Task: estimate the r2SCAN, corrected for spin-orbit coupling result for K2Au2SnS4 in P-1, #2.
Answer: theoretical min. direct gap 2.21 eV

Task: estimate the r2SCAN0 result for rock-salt barium selenide in Fm-3m, #225 (cell and ions relaxed in r2SCAN+rVV10).
Answer: theoretical min. direct gap 3.95 eV
As measured, it has a smallest direct gap of 3.66 eV (NaCl type, single crystal, 2 K, direct gap at X point).

Task: estimate the r2SCAN, Reuss's bound at 300 K result for antifluorite sodium sulfide.
Answer: incompressibility 28 GPa
Experimentally, it has a bulk modulus of 49.4 GPa (antifluorite, isothermal, literature value used as model input).

Task: estimate the r2SCAN+U with independent particles and HSE06's gap, where absorption reaches 1 per μm result for barium manganite in P63mc, #186 (at the r2SCAN+U geometry).
Answer: theoretical optical energy gap 4.23 eV

Task: estimate the r2SCAN+rVV10 with independent particles and HSE06's gap result for ZB indium phosphide (cell and ions relaxed in r2SCAN+rVV10) (remark: at long wavelengths).
Answer: real part of the refractive index 3.02 and optical anisotropy Δn 0.000
In experiments on it, the refractive index is 3.22 (at 1239 nm).

Task: estimate the r2SCAN+D3 result for B2 ScIr in Pm-3m, #221.
Answer: enthalpy of formation -1.14 eV atom⁻¹
Measurements on it find a formation enthalpy of -0.9297 eV/atom (powder, direct synthesis calorimetry).

Task: estimate the SCAN result for C14 HfAl2 in P63/mmc, #194.
Answer: cell length a 5.208 Å and c-axis lattice parameter 8.642 Å
Experiment gives it a = 5.23, c = 8.651 Å (Zn2Mg type).

Q: What does hybrid DFT (HSE06) give for scandium chloride in R-3, #148?
A: The cell volume per atom is 31.4 Å^3/atom.
Measurements on ScCl3 (R-3) find a volume of 26.11 Å³/atom (293 K, diffraction).

Q: What does rVV10 give for A15 Nb3Au?
A: The cell length a is 5.279 Å.
Measurements on it find a = 5.21 Å (A15).

Task: estimate the optB86b-vdW, Reuss's bound, as under hydrostatic pressure result for otavite (cadmium carbonate) in R-3c, #167.
Answer: incompressibility 94 GPa
Experimentally, it has a bulk modulus of 97 GPa (calcite structure, powder, 300 K, high-pressure energy-dispersive XRD).

Task: estimate the PBE0 result for α-Zn3P2 in P42/nmc (on the r2SCAN structure).
Answer: theoretical bandgap 1.81 eV
Measurements on it find a band gap of 1.51 eV (300 K).

Task: estimate the optB88-vdW result for cubic boron phosphide.
Answer: zone-center TO phonon frequency 795 cm^-1
In the lab, it shows a zone-centre TO phonon of 799 cm⁻¹ (zincblende, 298 K, Raman scattering).

Q: What does r2SCAN with independent particles and HSE06's gap, at 589 nm give for scheelite-type strontium molybdate in I41/a, #88 (r2SCAN-optimized structure)?
A: The real part of the refractive index is 2.02 and the optical anisotropy Δn is 0.0472.
In the lab, it shows a refractive index of 1.91 (at 589 nm).

Task: estimate the r2SCAN0 result for β-triniobium octabromide.
Answer: theoretical min. direct gap 2.21 eV
In the lab, it shows an optical gap of 0.37 eV (layer-dimerized low-temperature phase, single crystal, FTIR transmission spectroscopy).

Task: estimate the B3LYP result for wurtzite cadmium selenide in P63mc, #186.
Answer: elastic tensor component C33 76.1 GPa, elastic tensor component C44 14.4 GPa and elastic tensor component C66 16.1 GPa
When it is measured, the C33 is 84.51 GPa (single crystal, 298 K), the C44 is 13.4 GPa (hexagonal, single crystal, 298 K) and the C66 is 14.3 GPa (hexagonal, 298 K, ultrasound).

Task: estimate the r2SCAN0 result for BaCuSeF in P4/nmm, #129.
Answer: enthalpy of formation -2.41 eV atom⁻¹